Relaxed structures from a DFT study of Cu on Ti's site in BaTiO3 (R3m)

They can include metastable forms and reference structures, such as a clean host or a free molecule. Learned potentials proposed many of the starting structures, and made any amorphous part.

A periodic cell (Ba12CuO36Ti11, charge +1), relaxed in HSE06 with forces of up to 0.21 eV/Å left:
60
Lattice="-5.6797 6.5584 -4.6628 2.8399 8.198 4.6628 5.6797 6.5584 -4.6628" pbc="T T T"
Ba 0.003 13.122 -9.241
Ba -0.003 9.895 -6.99
O -2.845 9.848 -6.896
O 2.848 9.811 -6.888
O 1.423 17.234 -6.892
O -1.275 12.377 -6.787
O 1.286 12.376 -6.784
O 0.001 14.601 -6.783
Cu 0.002 13.119 -5.705
Ba -2.792 11.497 -4.677
Ba 2.792 11.5 -4.692
Ba 0.009 16.343 -4.674
O 2.835 6.514 -4.556
O 1.389 9.034 -4.576
O 4.301 9.05 -4.561
O 4.223 13.969 -4.569
O -2.829 6.516 -4.537
O -1.38 9.049 -4.547
O 0.002 11.461 -4.516
O -1.426 13.949 -4.526
O 1.439 13.943 -4.521
O 2.832 16.353 -4.545
Ti 5.678 9.942 -3.668
Ti 0.007 9.792 -3.607
Ti 2.872 14.779 -3.603
Ba 5.689 13.135 -2.353
Ba -2.899 8.182 -2.336
O -0.001 8.176 -2.256
Ba 2.901 8.157 -2.335
O 4.258 10.648 -2.257
Ba -0.007 13.122 -2.349
O -1.397 5.757 -2.243
O 1.387 5.767 -2.244
O -1.473 10.686 -2.209
O 1.469 10.65 -2.233
O -2.851 13.089 -2.211
O 2.856 13.052 -2.231
O -1.376 15.618 -2.202
O 1.379 15.616 -2.212
O 4.299 15.589 -2.243
Ti -0.009 6.564 -1.328
Ti 2.85 11.435 -1.328
Ti -2.851 11.481 -1.289
Ti -0.001 16.4 -1.279
Ti 5.685 16.401 -1.273
Ba 2.841 14.771 -0.055
Ba -0.008 9.83 -0.031
O 1.38 2.509 0.124
O -0.004 4.918 0.065
O 1.468 7.406 0.107
O 2.855 9.796 0.108
O -1.376 12.321 0.135
O 1.4 12.302 0.081
O 4.287 12.3 0.072
O 7.051 12.321 0.128
Ti 0.073 13.075 1.002
Ti 5.607 13.05 1.01
Ti 2.801 8.208 1.076
Ba 2.844 11.449 2.318
O 1.4 9.044 2.414

A periodic cell (Ba12CuO36Ti11, charge +1), relaxed in HSE06 with forces of up to 0.15 eV/Å left:
60
Lattice="-5.6797 6.5584 -4.6628 2.8399 8.198 4.6628 5.6797 6.5584 -4.6628" pbc="T T T"
O 2.819 9.848 -6.88
O -2.809 9.869 -6.886
O -1.315 12.417 -6.868
O -0.028 14.485 -6.938
O 1.424 17.2 -6.887
O 1.41 12.318 -6.807
Cu 0.001 13.109 -5.61
Ba -2.828 11.493 -4.661
Ba 0.005 16.359 -4.68
O 2.831 6.515 -4.574
O 1.389 9.034 -4.561
O 4.294 9.057 -4.574
Ba 2.849 11.488 -4.642
O 4.224 13.968 -4.558
O -2.846 6.521 -4.538
O -1.388 9.041 -4.545
O 0.001 11.435 -4.506
O -1.436 13.958 -4.497
O 1.443 13.964 -4.498
O 2.828 16.361 -4.544
Ti 5.68 9.897 -3.657
Ti 0.003 9.813 -3.607
Ti 2.856 14.772 -3.605
Ba 2.865 8.175 -2.352
Ba 5.682 13.129 -2.352
Ba -2.854 8.194 -2.341
Ba -0.006 13.119 -2.309
Ba 2.834 18.057 -2.35
O -1.384 5.759 -2.235
O 1.39 5.77 -2.236
O -0.003 8.174 -2.239
O 4.247 10.642 -2.243
O -1.479 10.676 -2.209
O 1.468 10.662 -2.22
O -2.864 13.068 -2.217
O 2.859 13.061 -2.217
O -1.374 15.637 -2.209
O 1.386 15.625 -2.203
O 4.292 15.614 -2.235
Ti 0.001 6.566 -1.315
Ti -2.856 11.468 -1.28
Ti 2.846 11.454 -1.303
Ti 0.007 16.418 -1.273
Ti 5.672 16.414 -1.277
Ba -0.012 9.834 -0.03
Ba 2.845 14.768 -0.033
O 1.386 2.507 0.107
O 0.001 4.903 0.089
O 1.462 7.409 0.105
O 2.852 9.796 0.106
O -1.375 12.323 0.116
O 1.405 12.304 0.088
O 4.288 12.293 0.086
O 7.053 12.314 0.106
Ti 0.056 13.084 1.013
Ti 5.629 13.078 0.999
Ti 2.82 8.211 1.055
Ba 2.847 11.48 2.317
O 1.382 9.066 2.423
Ba 2.828 8.203 4.642

A periodic cell (Ba12CuO36Ti11, charge +1), relaxed in DD-RSH-CAM with forces of up to 0.13 eV/Å left:
60
Lattice="-5.6797 6.5584 -4.6628 2.8399 8.198 4.6628 5.6797 6.5584 -4.6628" pbc="T T T"
Ba 0.002 13.119 -9.245
Ba 0.001 9.894 -7.006
O 2.854 9.816 -6.891
O -2.847 9.852 -6.897
O 1.417 17.24 -6.896
O -1.253 12.39 -6.757
O 1.257 12.398 -6.756
O -0.004 14.571 -6.758
Cu -0.001 13.118 -5.697
Ba -2.792 11.499 -4.668
Ba 2.796 11.503 -4.69
Ba 0.007 16.345 -4.67
O 1.388 9.036 -4.582
O -1.378 9.05 -4.551
O 4.312 9.062 -4.558
O 4.219 13.973 -4.577
O -2.823 6.502 -4.529
O 2.832 6.495 -4.546
O 0.005 11.438 -4.492
O -1.439 13.952 -4.496
O 1.446 13.953 -4.499
O 2.827 16.353 -4.546
Ti 5.672 9.978 -3.683
Ti 0.012 9.794 -3.613
Ti 2.868 14.776 -3.62
Ba 5.69 13.151 -2.36
O -1.395 5.753 -2.252
O 1.386 5.757 -2.251
Ba -2.89 8.189 -2.343
O 0.001 8.163 -2.257
Ba 2.892 8.158 -2.346
O 4.266 10.644 -2.268
Ba -0.014 13.12 -2.344
O 1.48 10.643 -2.235
O -1.489 10.686 -2.199
O 2.861 13.04 -2.233
O -2.86 13.079 -2.196
O -1.371 15.628 -2.186
O 1.374 15.628 -2.204
O 4.304 15.601 -2.238
Ti -0.007 6.559 -1.339
Ti 2.856 11.434 -1.338
Ti -2.858 11.477 -1.285
Ti 0.003 16.41 -1.278
Ti 5.682 16.408 -1.284
Ba 2.848 14.778 -0.057
O -0.004 4.937 0.047
Ba -0.009 9.819 -0.039
O 1.368 2.523 0.134
O 1.472 7.408 0.105
O 2.856 9.786 0.105
O -1.358 12.326 0.145
O 1.416 12.292 0.06
O 4.273 12.283 0.056
O 7.038 12.319 0.136
Ti 5.579 13.037 0.986
Ti 0.105 13.06 0.983
Ti 2.809 8.206 1.062
Ba 2.845 11.438 2.311
O 1.393 9.051 2.429

A periodic cell (Ba12CuO36Ti11, charge +1, net moment 4 μB), relaxed in DD-RSH-CAM with forces of up to 0.11 eV/Å left:
60
Lattice="-5.6797 6.5584 -4.6628 2.8399 8.198 4.6628 5.6797 6.5584 -4.6628" pbc="T T T"
O -2.83 9.795 -6.886
O 2.872 9.8 -6.869
O -1.347 12.341 -6.933
O 1.42 17.2 -6.888
O 1.351 12.324 -6.832
O -0.016 14.683 -6.829
Cu -0.071 13.078 -5.664
O 2.847 6.523 -4.569
O 1.385 9.049 -4.556
Ba 2.843 11.454 -4.643
O 1.439 13.95 -4.59
O 4.205 13.969 -4.564
O 2.82 16.351 -4.55
O 1.387 18.864 -4.563
O -2.819 6.513 -4.541
O -1.37 9.044 -4.547
O 4.333 9.033 -4.5
O -0.014 11.44 -4.526
O -1.465 13.941 -4.528
Ti 0.007 9.82 -3.608
Ti 5.701 9.927 -3.648
Ti 2.834 14.759 -3.634
Ba -2.805 8.224 -2.371
Ba 2.828 8.181 -2.338
Ba -0.013 13.118 -2.335
Ba 5.674 13.14 -2.342
Ba 2.824 18.027 -2.336
O -1.43 5.763 -2.222
O 1.358 5.78 -2.226
O -0.013 8.164 -2.232
O -1.484 10.682 -2.193
O 1.469 10.674 -2.222
O 4.237 10.687 -2.234
O -2.863 13.057 -2.205
O 2.84 13.066 -2.232
O -1.372 15.603 -2.207
O 1.382 15.6 -2.225
O 4.308 15.606 -2.236
Ti -0.011 6.561 -1.304
Ti -2.874 11.47 -1.285
Ti 2.851 11.472 -1.303
Ti 0.008 16.389 -1.28
Ti 5.685 16.391 -1.293
Ba 2.867 4.932 -0.047
Ba -0.008 9.836 -0.023
Ba 5.656 9.866 0.032
Ba 2.867 14.76 -0.04
O 1.389 2.505 0.122
O -0.004 4.912 0.079
O 1.449 7.41 0.108
O 2.853 9.787 0.11
O 1.416 12.307 0.086
O 4.323 12.329 0.117
O -1.365 12.348 0.172
Ti 2.813 8.201 1.048
Ti 0.091 13.09 1.02
Ti 5.709 13.124 1.04
Ba 2.869 11.465 2.305
O 1.396 9.04 2.441
Ba 2.847 8.193 4.637

A periodic cell (Ba12CuO36Ti11, charge +1, net moment 4 μB), relaxed in HSE06:
60
Lattice="-5.6797 6.5584 -4.6628 2.8399 8.198 4.6628 5.6797 6.5584 -4.6628" pbc="T T T"
O -1.349 12.339 -6.969
O -2.831 9.804 -6.884
O 2.872 9.804 -6.866
O 1.351 12.316 -6.851
O -0.025 14.689 -6.852
O 1.417 17.193 -6.882
Cu -0.053 13.09 -5.672
Ba -2.806 11.492 -4.705
O 2.84 6.525 -4.573
O 1.39 9.043 -4.554
Ba 2.837 11.459 -4.643
O 1.459 13.96 -4.58
O 4.221 13.969 -4.558
O -2.822 6.521 -4.544
O -1.376 9.04 -4.548
O 4.326 9.024 -4.504
O -0.011 11.437 -4.528
O -1.466 13.946 -4.527
O 2.832 16.362 -4.547
Ti 0.006 9.812 -3.604
Ti 5.703 9.92 -3.646
Ti 2.848 14.766 -3.624
Ba -2.819 8.215 -2.363
Ba 2.836 8.183 -2.334
Ba -0.01 13.117 -2.336
Ba 5.673 13.132 -2.34
Ba 2.825 18.029 -2.333
O -1.438 5.765 -2.217
O 1.362 5.777 -2.225
O -0.01 8.173 -2.233
O -1.474 10.681 -2.195
O 1.461 10.672 -2.223
O 4.24 10.683 -2.233
O -2.862 13.061 -2.209
O 2.839 13.074 -2.232
O -1.377 15.598 -2.21
O 1.391 15.595 -2.226
O 4.308 15.604 -2.232
Ti -0.01 6.566 -1.298
Ti -2.871 11.468 -1.279
Ti 2.847 11.471 -1.301
Ti 0.008 16.389 -1.279
Ti 5.687 16.389 -1.285
Ba -0.007 9.838 -0.021
Ba 5.659 9.855 0.032
Ba 2.862 14.76 -0.032
O 1.393 2.499 0.114
O -0.004 4.914 0.078
O 1.446 7.407 0.109
O 2.845 9.794 0.113
O 1.415 12.306 0.09
O 4.309 12.323 0.113
O 7.065 12.301 0.093
O -1.379 12.347 0.173
Ti 0.085 13.096 1.026
Ti 5.701 13.119 1.035
Ti 2.81 8.205 1.057
Ba 2.865 11.468 2.311
O 1.402 9.039 2.436
Ba 2.846 8.194 4.635

A periodic cell (Ba12CuO36Ti11, charge +1), relaxed in DD-RSH-CAM with forces of up to 0.19 eV/Å left:
60
Lattice="-5.6797 6.5584 -4.6628 2.8399 8.198 4.6628 5.6797 6.5584 -4.6628" pbc="T T T"
O 2.824 9.835 -6.886
O -2.819 9.857 -6.884
O -0.005 14.635 -6.917
O 1.456 17.236 -6.882
O -1.381 12.334 -6.847
O 1.4 12.315 -6.849
Cu 0.001 13.205 -5.648
Ba 0.009 16.379 -4.695
O 1.384 9.041 -4.564
O 4.294 9.044 -4.562
O -1.381 9.051 -4.553
O 0 11.443 -4.577
Ba 2.873 11.481 -4.644
O -2.86 6.501 -4.505
O 2.856 6.509 -4.521
O -1.434 13.969 -4.53
O 1.437 13.964 -4.531
O 4.21 13.962 -4.549
O 2.836 16.343 -4.538
Ti 0.004 9.838 -3.633
Ti 5.68 9.84 -3.616
Ti 2.85 14.752 -3.611
Ba 5.686 13.125 -2.359
Ba 2.842 18.005 -2.37
Ba -2.834 8.219 -2.338
Ba 2.84 8.213 -2.343
Ba -0.005 13.128 -2.331
O -1.367 5.745 -2.225
O 1.38 5.753 -2.226
O 0.004 8.152 -2.237
O -1.467 10.69 -2.219
O 1.462 10.675 -2.236
O 4.224 10.666 -2.235
O -2.842 13.079 -2.21
O 2.842 13.072 -2.226
O -1.374 15.631 -2.198
O 1.375 15.623 -2.196
O 4.303 15.608 -2.214
Ti 0.001 6.552 -1.31
Ti -2.84 11.485 -1.282
Ti 2.836 11.472 -1.308
Ti -0.001 16.427 -1.283
Ti 5.684 16.416 -1.284
Ba 2.812 4.925 0.038
Ba -0.007 9.814 -0.04
Ba 2.836 14.772 -0.029
O 1.391 2.495 0.11
O 0.003 4.868 0.12
O 1.476 7.405 0.115
O 2.846 9.789 0.11
O -1.366 12.306 0.113
O 1.406 12.299 0.081
O 4.276 12.3 0.08
O 7.05 12.312 0.113
Ti 2.832 8.211 1.049
Ti 0.056 13.064 1.013
Ti 5.622 13.063 1.005
Ba 2.842 11.467 2.328
O 1.381 9.059 2.44
Ba 2.841 8.202 4.642
